Simulation summary

When Ca2SnGe [Amm2] is calculated with DFT-PBEsol, the formation enthalpy is -0.69 eV atom⁻¹.
We ran DFT (LDA) on Ni replacing Ag (Ni_Ag) (site 2 of 3) in Ag₂Br₃Li [P2/m, no. 10] (1 in 8) (remark: doubtful: the moment doesn't fit the electron count, so bands are partly filled on this k-mesh) and found that its calculated HOMO-LUMO gap is 0.000 eV.
We ran DFT (LDA) on a neutral missing W atom (v_W) (site 3 of 3) in MoS₈W₃ [Pmm2, no. 25] (24-atom cell) (remark: doubtful: the moment doesn't fit the electron count, so bands are partly filled on this k-mesh) and found that its calculated HOMO-LUMO gap is 0.000 eV.
When the (010) surface of Ta2O5 [Pmmn] (13.1 Å film) is calculated with HSE06@PBE, the calculated minimum vertical band gap is 3.844 eV. Measurements on bulk Ta2O5 (Amm2) find a band gap of 4.0 eV (powder, diffuse reflectance).
We ran DFT-PBEsol on MgPtZn [Imma, no. 74] and found that its average DOS within approximately ±0.4 eV of the Fermi level is 0.288 states/eV per atom.
We ran DFT-PBE on the (010) surface of MoW [Imma, no. 74] (4.4 Å film) (remark: doubtful: it includes the strain energy of another functional's geometry) and found that its γ_surf is 2.99 J/m².
We ran SevenNet-0 (machine-learned potential) on Ga₂InO₆Sc [P3̄m1, no. 164] and found that its incompressibility is 168 GPa.
We ran DFT-PBEsol on SnGe [F-43m] and found that its mean atomic volume is 28.5 Å³ per atom.
When a neutral As vacancy (next to 4 Al) in GaAl2PAs2 [P3m1] (under +1.5% of biaxial strain in the (0001) plane (on the ordered crystal's own axes), 24-atom cell) is calculated with DFT-PBE, the mean outward relaxation of the nearest neighbours around the defect is -0.180 Å and the largest host-atom relaxation distance is 0.458 Å.
When a neutral Te vacancy in Ge4SSe2Te [Pm] (32-atom cell) is calculated with DFT (LDA), the calculated width of the largest electronic gap close to E_F is 0.443 eV and the calculated HOMO-LUMO gap is 0.443 eV.
When TaN (tantalum nitride) [P3̄m1, no. 164] (under -1.5% of biaxial strain in the (0001) plane) is calculated with DFT-PBEsol, the average DOS within approximately ±0.4 eV of the Fermi level is 0.228 states/eV per atom.
We ran DFT-PBEsol on the (100) surface of FeCo3 [P2/m] (8.4 Å film) and found that its average DOS within approximately ±0.2 eV of the Fermi level is 1.125 states/eV per atom, its spin polarization P close to the Fermi level is -68.21 % and its highest spin moment of any atom is 2.822 Bohr magnetons.
We ran DFT-PBEsol on Ga replacing Si (Ga_Si) (site 4 of 7) in C₄Ge₄Si₇Sn [P3m1, no. 156] (14.3% Ga) and found that its average DOS within approximately ±0.4 eV of the Fermi level is 0.141 states/eV per atom.
When a freestanding sheet of S₂Se₂TaZr [Pm, no. 6] (1 layer) is calculated with DFT (LDA) (remark: doubtful), the average DOS within approximately ±0.2 eV of the Fermi level is 0.421 states/eV per atom.
When the (112̄0) surface of MgO₂Zn [P3m1, no. 156] (6.5 Å film) is calculated with DFT-HSE06, the E_vac − E_CBM is 3.06 eV.
When CN₂NbZr₂ [Imm2, no. 44] is calculated with DFT (LDA), the calculated band gap is 0.00 eV.
When the (112̄0) surface of AgAl [P6̄m2, no. 187] (5.8 Å film) is calculated with DFT-PBEsol, the vacuum work function is 4.11 eV.
When SrCaTi2O6 [I-42m] is calculated with TPSS, the calculated width of the largest electronic gap close to E_F is 2.288 eV and the calculated HOMO-LUMO gap is 2.288 eV.
When a freestanding sheet of Ga₂SSe [P3m1, no. 156] (1 layer) is calculated with DFT-r2SCAN (remark: doubtful), the E_vac − E_CBM is 3.75 eV.
We ran HSE06@PBE on the (112̄0) surface of CdHgS₂ [P3m1, no. 156] (4.2 Å film) and found that its E_vac − E_VBM is 6.59 eV.
When a freestanding sheet of AgBiCl₂O [Cmcm, no. 63] (2 layers) is calculated with rev-vdW-DF2 (remark: doubtful: the cells may differ in a second way, such as a distortion that only some of them made, so their differences needn't come from the stated change), the m_h* (harmonic average over directions) is 2.093 m0.
When AlN₃Sc₂ [Immm, no. 71] is calculated with DFT-PBEsol, the a-axis length is 3.061 Å, the unit cell dimension b is 4.419 Å, the cell length c is 9.157 Å, the crystallographic density D_x is 4.261 g/cm³, the ⟨d_NN⟩ is 2.126 Å and the smallest interatomic separation is 2.092 Å.
We ran DFT (LDA) on NaBiCl₄ (sodium tetrachlorobismuthate) [C2/m, no. 12] and found that its VRH shear modulus G is 9.62 GPa, its Young's modulus (Voigt–Reuss–Hill average) is 25.14 GPa and its Poisson's ratio (Voigt–Reuss–Hill average) is 0.307.
When SeTeZn₂ [P3m1, no. 156] is calculated with PBE+D3(BJ), the calculated width of the largest electronic gap close to E_F is 0.604 eV and the calculated HOMO-LUMO gap is 0.604 eV. Measurements on ZnSe0.5Te0.5 (alloy, F-43m) find a band gap of 2.3 eV.
When a sheet of MoReS4 [Pmmn] (2 layers) is calculated with DFT (LDA), the average DOS within approximately ±0.2 eV of the Fermi level is 0.454 states/eV per atom.
We ran DFT-PBE on the (100) surface of Br₂CuO₂Sr₂ [I4/mmm, no. 139] (6.0 Å film) (remark: doubtful) and found that its average DOS within approximately ±0.2 eV of the Fermi level is 0.590 states/eV per atom.
When the (112̄0) surface of Be₂BrN₂Y [P6̄m2, no. 187] (7.8 Å film) is calculated with DFT-r2SCAN (remark: doubtful: the cells may differ in a second way, such as a distortion that only some of them made, so their differences needn't come from the stated change), the E_vac − E_CBM is 2.62 eV.
We ran DFT-PBEsol on the (11-20) surface of Pd2AuSn2 [P3m1] (8.9 Å film) and found that its γ_surf is 0.95 J/m².
When Zr replacing Bi (Zr_Bi) in a sheet of BiSbSe₃ (1 in 7) is calculated with DFT-PBEsol, the a-axis length is 4.068 Å, the out-of-plane distance between the outermost atoms is 6.880 Å, the ⟨d_NN⟩ (dopant site, 6-fold coordination) is 2.713 Å and the ΔA_atom/A_atom is 0.581 %.
We ran r2SCAN+D3(BJ) on Nb replacing Zr (Nb_Zr) (site 1 of 2) in HfO₈Zr₃ [P4̄m2, no. 115] (1 in 12) and found that its total spin magnetic moment of the cell is 1 Bohr magnetons and its highest spin moment of any atom is 0.466 Bohr magnetons.
When HfTiO₄ (hafnium titanate) [P2₁/m, no. 11] is calculated with DFT-HSE06, the calculated width of the largest electronic gap close to E_F is 4.510 eV and the calculated HOMO-LUMO gap is 4.510 eV. When HfTiO4 (orthorhombic, Pbcn) is measured, the optical gap is 3.42 eV (film, as deposited, indirect allowed transition, XPS Hf:Ti 0.48:0.52, optical absorption).
We ran DFT-PBE on the (101̄0) surface of CsI₂Tl [P3̄m1, no. 164] (18.0 Å film) and found that its E_vac − E_CBM is 2.68 eV.